First-principles data

* SnSiO₄ (F-43m): SevenNet-0 (machine-learned potential) volume 22.8 Å³/atom
* andalusite (Al₂SiO₅): DFT (PBE) volume 11.0 Å³/atom [lab value: volume = 10.70 Å³/atom (298 K, diffraction)]
* LiPt₆Zn (P4/mmm): DFT (PBEsol) volume 14.2 Å³/atom
* SrTaNO₂ (C2/m): r2SCAN+SOC volume 13.2 Å³/atom
* hexagonal trisodium antimonide, +2% uniaxial strain along [1-100]: DFT (PBEsol) volume 29.1 Å³/atom [lab value: unstrained Na3Sb (P63/mmc): volume = 29.48 Å³/atom (diffraction)]
* Al₄P₃As (Amm2): GFN1-xTB (tight binding) volume 21.4 Å³/atom
* Al₄PAsSb₂ (Cm): DFT (PBEsol) volume 25.3 Å³/atom
* aluminium antimonide (P4/mmm): DFT (PBEsol) volume 21.8 Å³/atom [lab value: AlSb (F-43m): volume = 28.86 Å³/atom (diffraction)]
* HfSiC2 (P3m1): DFT (PBEsol) volume 13.0 Å³/atom
* HgMg₃S₂Se₂ (Pmm2): DFT (PBEsol) volume 25.0 Å³/atom
* Hg₂STe (P3m1), -1% uniaxial strain along [0001]: Stillinger-Weber (force field) volume 28.9 Å³/atom
* Fe2Hg3Sn2 (Pnma): DFT (PBE) volume 22.9 Å³/atom
* In₂GaAl₂N₅ (R3m): rVV10 volume 13.2 Å³/atom
* antifluorite dipotassium telluride: DFT (r2SCAN) volume 45.7 Å³/atom [lab value: volume = 46.50 Å³/atom (diffraction)]
* Ba₅P₄ (Pnma): CHGNet 0.3.0+D3(BJ) (machine-learned potential) (remark: doubtful) volume 31.7 Å³/atom [lab value: volume = 32.10 Å³/atom (diffraction)]
* InGa₄AlN₆ (Cm): DFT (PBEsol) volume 11.8 Å³/atom
* anatase titanium(IV) oxide: SevenNet-0 (machine-learned potential) volume 11.7 Å³/atom [lab value: volume = 11.35 Å³/atom (298 K, diffraction)]
* AsCoO₃ (P4mm), at 5 GPa: PET-MAD-S 1.6 (machine-learned potential) volume 10.0 Å³/atom
* W₃MoC₄ (Imm2), +1.5% uniaxial strain along [100]: DFT (PBEsol) volume 10.3 Å³/atom
* GaTaC₂ (P6₃mc): RPBE volume 13.9 Å³/atom
* LuInO₃ (R-3): SevenNet-0 (machine-learned potential) volume 13.5 Å³/atom
* Ga₂AlBAs₄ (P3m1): r2SCAN+D3(BJ) volume 20.3 Å³/atom
* NbMo₇N₈ (P3m1), -3% uniaxial strain along [0001]: DFT (PBEsol) volume 9.9 Å³/atom
* AgAsO₂ (C2/m): SevenNet-0 (machine-learned potential) volume 17.4 Å³/atom
* scandium orthoaluminate (R3m): PET-MAD-S 1.6 (machine-learned potential) volume 10.4 Å³/atom [lab value: ScAlO3 (Pnma): volume = 9.30 Å³/atom (293 K, diffraction)]
* TaGe2 (I4/mmm), at 3 GPa: PET-OMAD-S (machine-learned potential) volume 15.6 Å³/atom [lab value: TaGe2 (P6222) at ambient pressure: volume = 15.79 Å³/atom (diffraction)]
* L10 AuAg (P4/mmm), -0.5% biaxial strain in the (100) plane: SevenNet-l3i5 (machine-learned potential) volume 18.0 Å³/atom
* LiAsBr₄ (C2/m): PBE+D3(BJ) volume 26.2 Å³/atom
* rock-salt zirconium(III) nitride: revTPSS volume 12.0 Å³/atom [lab value: volume = 11.99 Å³/atom (diffraction)]
* ScGa₂AlO₆ (R3): PET-OMAD-S (machine-learned potential) volume 9.8 Å³/atom
* trigonal Sb₄GeTe₇: r2SCAN+rVV10 volume 31.8 Å³/atom
* Ge3C (Pmn21): GFN1-xTB (tight binding) volume 18.1 Å³/atom